First-principles data

* orthorhombic silver sulphate: r2SCAN+D4 formation energy -1.0 eV/atom [experiment: formation enthalpy = -715 kJ/mol (orthorhombic, 298 K)]
* Zn3Cu2O5 (R3m): PBE formation energy -1.0 eV/atom
* PtCo2RuSi4 (R-3m): WC (remark: doubtful: it includes the strain energy of another functional's geometry) formation energy -0.4 eV/atom
* NiTlCs2F6 (Fm-3m): PBE formation energy -2.2 eV/atom
* Ga2TeSe (P3m1): rev-vdW-DF2 formation energy -0.4 eV/atom
* Co7Fe (P4/mmm): r2SCAN (remark: doubtful: it includes the strain energy of another functional's geometry) formation energy 0.0 eV/atom
* Hf2YKO6 (P4/mmm): TPSS (remark: doubtful: it includes the strain energy of another functional's geometry) formation energy -3.2 eV/atom
* Re2Hf (P6_3/mmc): PBE formation energy -0.4 eV/atom
* Zr2TaN3 (I4/mmm): revTPSS (remark: doubtful: it includes the strain energy of another functional's geometry) formation energy -1.5 eV/atom
* Al2NP (P-6m2): PET-OMat-S (machine-learned potential) (remark: doubtful: it includes the strain energy of another functional's geometry) formation energy 0.1 eV/atom
* MoW2N3 (R3): PET-MAD-S 1.6 (machine-learned potential) formation energy -0.2 eV/atom
* ferroelectric LiNbO3 (R3c): LAK (remark: doubtful: it includes the strain energy of another functional's geometry) formation energy -2.9 eV/atom [experiment: formation enthalpy = -1342 kJ/mol, or -2.782 eV/atom (rhombohedral, powder, 298 K, oxide melt solution calorimetry with thermochemical cycle)]
* Rh2Mn2SbAs3 (Pm): PBE formation energy -0.3 eV/atom
* Pt2Mo-type VNi2 (Immm): MACE-MPA-0 (machine-learned potential) formation energy -0.2 eV/atom
* AuCu3-type Tl3Y: PET-OMat-S (machine-learned potential) formation energy -0.3 eV/atom
* W3VTa2 (Cmmm): rev-vdW-DF2 (remark: doubtful: it includes the strain energy of another functional's geometry) formation energy -0.1 eV/atom
* Al2NiRu (P4/mmm): PET-OMat-S (machine-learned potential) formation energy -0.7 eV/atom
* MgCu2Si2O6 (R-3): MACE-MPA-0 (machine-learned potential) formation energy -1.9 eV/atom
* MnCo2Au (Pmm2): r2SCAN (remark: doubtful: it includes the strain energy of another functional's geometry) formation energy -0.1 eV/atom
* stannite HgCu2SiTe4: PET-MAD-S 1.6 (machine-learned potential) formation energy -0.2 eV/atom
* Zr2ZnMgO6 (Cm): PBEsol formation energy -2.9 eV/atom
* TaNbO4 (P21/c): PBEsol formation energy -2.6 eV/atom
* lead metastannate (P4mm): r2SCAN (remark: doubtful: it includes the strain energy of another functional's geometry) formation energy -1.6 eV/atom
* CSi2O6 (C222): PBE formation energy -2.0 eV/atom